When ScHf2Rh4Zn (space group R-3m) is calculated with DFT-HSE06, the N(E) within ~0.2 eV of EF is 0.433 states/eV per atom. We ran DFT-r2SCAN on Pb substituting for Cu (Pb_Cu) in stannite-type Cu2CoSnSe4 (site fraction 1/8) and found that its substitution energy E_sub is 1.1 eV. We ran PET-OMat-S (machine-learned potential) on neutral Cu on the P site (Cu_P) (10-fold site) in Cs3RbCu2P2 (space group No. 6) (32-atom host supercell, chemical potentials taken from the elemental phases) and found that its defect formation enthalpy ΔHf is 3.2 eV. As measured, Mg4Ta2O9 (P-3c1) has a volume of 10.82 Å³/atom (diffraction). When corundum-type Mg4Ta2O9 is calculated with MACE-MPA-0 (machine-learned potential), the atomic volume is 11 Å^3/atom. When Ti2PtCuAl2 (space group P-6m2) is calculated with EAM (force field), the elastic stiffness c44 is 8.67 GPa, the Poisson's ratio (Voigt–Reuss–Hill average) is 0.403, the vL (polycrystal) is 4.124 km/s, the polycrystalline shear wave velocity is 1.662 km/s and the Debye temperature derived from elastic moduli is 222.6 K. We ran SG4 on Bi5SbS4Te5 (space group No. 8) and found that its electron effective mass m* is 0.15 m0. We ran DFT-PBEsol on Fe2Co5Ge (space group Pbam) and found that its net magnetic moment μ is 1.3 μB/atom. We ran DFT-r2SCAN on PbSnSeTe (space group No. 25) and found that its formation energy is -0.4 eV atom⁻¹.